HISS predicts that KNi2Se2 [I4/mmm] (at p = 8 GPa) (remark: doubtful: it relaxed to a cell whose proportions differ from the given one's by over 8%) has a theoretical E_g of 0.00 eV. When KNi2Se2 (I4/mmm) at ambient pressure is measured, the band gap is 0 eV (metallic, no gap). SCAN0 gives SrAgSeCl [P4/nmm] a theoretical E_g of 3.01 eV. r²SCAN gives Cu2CaGeS4 [I-42m] a ΔE_f of -0.89 eV/atom. PET-OMat-S (machine-learned potential) predicts that tin monocarbide [Cm] has a largest normal-mode wavenumber at the simulation cell's Brillouin-zone center of 1089 1/cm. GGA-PBEsol predicts that In5AlAs3Bi3 [P3m1] has a lowest optical-branch frequency at the BZ center (negative for an imaginary mode) of 17.91 1/cm. GGA-PBEsol predicts that AuSn2Sb [R-3m] (+3% biaxial strain in the (0001) plane, other dimensions held) (remark: without LO-TO splitting) has a top zone-centre optical mode of 104 1/cm. HSE03 gives ZrTiPd2Si4 [P4mm] a theoretical E_g of 0.00 eV. GGA-PBEsol gives HfV2Si6 [C222] a Debye characteristic temperature from elastic data of 645.1 K.